Compound	Symmetry	Case	Functional	Theoretical band gap [eV]	experimental value
ordered GeS1.5Te0.5	#46	-	DFT-PBEsol	0.00	-
Ga2Al3BP6	P3m1	-	PBE0@PBE	2.09	-
Ni4InBi	#187	pressure: 8 GPa	DFT-PBEsol	0.00	-
AlSc4N5	R-3m	-	DFT-PBE	0.15	-
K2PdC2	#164	-	hybrid DFT (HSE06)	2.19	optical gap 2.55 eV (at the absorption edge's inflection point, at an unstated temperature, by diffuse reflectance, on a powder)
ordered Cd0.75Zn0.25Se	#156	+3% [11-20] uniaxial strain	hybrid DFT (HSE06)	1.64	-
HfSi4C5	#82	-	HSE06@PBE	2.58	-
Fe3PtNi8	#47	(001) plane strained biaxially by +3%	DFT-PBE	0.00	-
InSb3Se6	-	freestanding sheet	WC	0.52	-
NbWMo2S8	#25	pressure: 1.5 GPa	PBE+D3(BJ)	0.00	-
AsAl2BN4	#6	(001) plane strained biaxially by +1.5%	PBEsol0	2.91	-
B2 CsAu	-	-	DFT (r2SCAN)	1.31	optical gap 2.6 eV (CsCl type, 298 K)
ordered WS1.5Se0.5	-	freestanding sheet	hybrid DFT (HSE06)	2.39	-
ice VIII (H2O)	-	-	GW (G0W0@PBE)	8.61	H2O (ice, P63/mmc): optical gap 7.4 eV (ultraviolet absorption edge)
SnMoS2Se2	P2/m	-	LDA (VWN)	0.00	-
Cs2PtAuO6	#225	pressure: 15 GPa	DFT-PBEsol	0.00	-